Li2TiSiO5 [P-1]
functional: PBEsol
formation energy: -2.73 eV per atom

Ta3Os3BeSi2 [P-62m]
functional: r2SCAN
formation energy: -0.55 eV per atom

Mn3BiSb2 [Cmcm]
functional: r2SCAN
formation energy: -0.17 eV per atom

PdMoO4 [C2/c]
functional: r2SCAN
formation energy: -1.54 eV per atom

ordered PdBr0.4Cl1.6 [Cm]
functional: r²SCAN+rVV10
formation energy: -0.62 eV per atom

K2PtF6 [P-3m1]
functional: r²SCAN+rVV10
formation energy: -2.41 eV per atom
experimental value: formation enthalpy = -2055 kJ/mol (at 298 K, by solution calorimetry)

RbKO [P4/nmm]
functional: r2SCAN
formation energy: -1.09 eV per atom

LaCuAs [P63/mmc]
functional: PBE
formation energy: -0.94 eV per atom